DFT results

According to r2SCAN, the (001) surface of HfVO4 in P21 (14.9 Å film) has a largest spin moment on one atom of 0.904 μB.
At the PBEsol level, the (11-20) surface plane of titanium nitride TiN in P-6m2, hexagonal (10.1 Å thin film) (remark: doubtful) shows a largest spin moment on one atom of 0.159 μB.
According to PBE, the (100) surface of MgCoO2 in Pmn21 (8.2 Å film) (remark: not the ground state) has a largest spin moment on one atom of 2.368 μB.
According to rev-vdW-DF2, a neutral Mo-on-Se antisite defect in 2H-MoSe2 ((0001)-oriented, in-plane biaxial strain of +3.6%, supercell size 24 atoms) has a largest spin moment on one atom of 1.401 μB.
According to HSE03, the titanium vanadium oxide TiVO4 in I-4m2, tetragonal has a largest spin moment on one atom of 0.891 μB.
At the PBEsol level, a (10-10) thin film of tantalum carbide Ta2C (≈8 Å thick, Ta → V substitution at the outermost Ta sites) (remark: doubtful: differences from other cells or methods may come from unequal k-meshes, smearings or other settings) shows a largest spin moment on one atom of 0.802 μB.
According to PBE+D3(BJ), a free-standing 2D crystal of tungsten vanadium molybdenum oxide WV2MoO10 in P-4, tetragonal (1-layer slab) has a largest spin moment on one atom of 0.886 μB.
According to PBEsol, rhombohedral BiFeO3 in R3c, rhombohedral has a largest spin moment on one atom of 3.611 μB. When it is measured, the ordered moment is 3.8 μB (for Fe, approximate).
At the rev-vdW-DF2 level, a free-standing 2D crystal of NiO8Cl2 in R-3, rhombohedral (1-layer slab) shows a largest spin moment on one atom of 1.583 μB.
According to PBE, C incorporated on the N sublattice (site 1 of 4) in HfSi2N4 in Cc, monoclinic (1 in every 16 substituted) has a largest spin moment on one atom of 0.294 μB.
According to PBE, a neutral Si vacancy (site 2 of 5) in GeSi5N8 in Pm, monoclinic (28-atom host supercell) (remark: doubtful) has a largest spin moment on one atom of 0.631 μB.
At the AM05 level, Na2MnCl4 in Pbam shows a largest spin moment on one atom of 4.306 μB.
According to LDA, CrSBr in Pmmn, orthorhombic has a largest spin moment on one atom of 2.711 μB. When it is measured, the ordered moment is 3.09 μB (orthorhombic FeOCl-type, for Cr, 1.8 K, neutron powder diffraction).
According to HSE06, WNbVMoO10 in Pmm2, orthorhombic has a largest spin moment on one atom of 0.923 μB.
According to PBE, the (110) surface plane of Fe-Pt-Hg compound FePt2Hg in P4/mmm, tetragonal (6.1 Å thin film) (remark: doubtful: differences from other cells or methods may come from unequal k-meshes, smearings or other settings) has a largest spin moment on one atom of 3.264 μB.
At the HSEsol level, PbBiFeTiO6 in Imm2, orthorhombic shows a largest spin moment on one atom of 4.120 μB.
According to HSE06, SrCaRu2O6 in I-42m has a largest spin moment on one atom of 1.135 μB.
At the PBE+D3(BJ) level, a neutral vanadium vacancy in alpha-V2O5 (28-atom host supercell) (remark: doubtful) shows a largest spin moment on one atom of 0.871 μB.
At the PBEsol level, the gadolinium aluminum oxide GdAlO3 in C2/m, monoclinic shows a largest spin moment on one atom of 6.776 μB. Measurements on GdAlO3 (Pnma) find an ordered moment of 6.1 μB (for Gd, below 0.83 of the Néel temperature, neutron diffraction).
At the PBE+U level, the lithium iron fluoride LiFeF4 in Cmmm, orthorhombic (remark: not the ground state) shows a largest spin moment on one atom of 4.262 μB.
At the PBEsol level, Pb incorporated on the Sr sublattice in strontium hafnium ruthenium oxide Sr2HfRuO6 in I4/m, tetragonal (1 in every 6 substituted) shows a largest spin moment on one atom of 1.058 μB.
According to PBEsol, Mo incorporated on the Ta sublattice in lithium tantalum niobium oxide Li2TaNbO6 in R3, rhombohedral (1 in every 4 substituted) (remark: doubtful) has a largest spin moment on one atom of 0.615 μB.
According to r2SCAN, the iron tantalum vanadium oxide Fe2TaVO8 in Amm2, orthorhombic has a largest spin moment on one atom of 4.139 μB and an energy of mixing from FeVO4 and FeTaO4 in the Cmcm structure of 7.144 meV/atom.
According to PBE, the manganese molybdenum oxide MnMoO4 in P2/c, monoclinic (remark: not the ground state) has a largest spin moment on one atom of 2.725 μB.
According to LDA, a neutral Ga-on-As antisite defect in Ga2NAs in P-4m2, tetragonal (32-atom host supercell) has a largest spin moment on one atom of 0.000 μB.
According to PBE, a neutral Li vacancy in K4Li2AsP in Amm2, orthorhombic (-3% biaxial epitaxial strain on (001) (ordered-phase indexing), 32-atom simulation cell) has a largest spin moment on one atom of 0.150 μB.
At the TASK level, Cd incorporated on the Bi sublattice in YBi2O4Cl in P4/mmm, tetragonal (Cd doping level: 25%) shows a largest spin moment on one atom of 0.134 μB.
According to HSE06, the cobalt tin oxide CoSnO3 in R-3, rhombohedral has a largest spin moment on one atom of 2.623 μB.
At the mBJ level, O incorporated on the N sublattice (next to 3 Ge) in Ge3Si3N8 in P-6, hexagonal (O doping level: 6.25%) shows a largest spin moment on one atom of 0.119 μB.
According to PBE, hexagonal GdH3O3(0001) (3.6 Å thin film) has a largest spin moment on one atom of 6.777 μB.
At the HSE03 level, α-Sr2VO4 shows a largest spin moment on one atom of 0.811 μB.
According to PBEsol, N substituting for O (site 2 of 3) in TiGe3O8 in C2/m (4.17% N) (remark: doubtful) has a largest spin moment on one atom of 0.306 μB.